DFT results

LDA gives beta1-trinickel silicide (-2% (110) biaxial strain) a volume per atom of 9.9 Å3/atom.
r2SCAN gives Pt3NiGe4 in Pm a volume per atom of 15.7 Å3/atom.
r2SCAN gives silver thioarsenate in Pmn21 (at 1 gigapascals) a volume per atom of 21.8 Å3/atom. In experiments on Ag3AsS4 (Pmn21) at ambient pressure, the volume is 22.33 Å³/atom (diffraction).
PBEsol predicts that MoNiAg2Al6 in Amm2 (at 9 gigapascals) has a volume per atom of 13.9 Å3/atom.
PBEsol predicts that Cs2VBr4I2 in I4/mmm has a volume per atom of 34.8 Å3/atom.
TPSS gives Mg2SnSiN4 in I-42m a volume per atom of 12.3 Å3/atom.
PBEsol predicts that Sc3AlN4 in P2/m has a volume per atom of 10.6 Å3/atom.
PET-OMat-S (machine-learned potential) gives Ti3C2Si MAX phase (at 3 gigapascals) a volume per atom of 11.9 Å3/atom. Experiment gives Ti3C2Si (P63/mmc) at ambient pressure a volume of 11.96 Å³/atom (diffraction).
r2SCAN gives LiAlO2 in I-42d a volume per atom of 10.0 Å3/atom. Experimentally, LiAlO2 (P41212) has a volume of 10.43 Å³/atom (345 K, diffraction).
MACE-MPA-0 (machine-learned potential) predicts that HfZr3Ni2Ge2Si2 in Cm (-4.5% (010) biaxial strain) has a volume per atom of 15.6 Å3/atom.
MACE-MPA-0 (machine-learned potential) predicts that RuNi2Cu2 in Imm2 has a volume per atom of 12.0 Å3/atom.
SCAN gives alpha-PbO2-type tin dioxide (-4.5% (100) biaxial strain) a volume per atom of 11.4 Å3/atom. As measured, unstrained SnO2 (P42/mnm) has a volume of 11.97 Å³/atom (diffraction).
PBEsol gives WSi2 in Pnma (+0.8% biaxial strain in the (001) plane) a volume per atom of 14.2 Å3/atom. As measured, unstrained WSi2 (I4/mmm) has a volume of 13.48 Å³/atom (diffraction).
r2SCAN gives Cd3Hg3S4Te2 in P3m1 a volume per atom of 28.8 Å3/atom.
PET-OMat-S (machine-learned potential) gives MgZrCo2 in Fm-3m (+4.5% (110) biaxial strain) a volume per atom of 15.4 Å3/atom.
PBEsol predicts that SrInGaO4 in Imma has a volume per atom of 13.8 Å3/atom.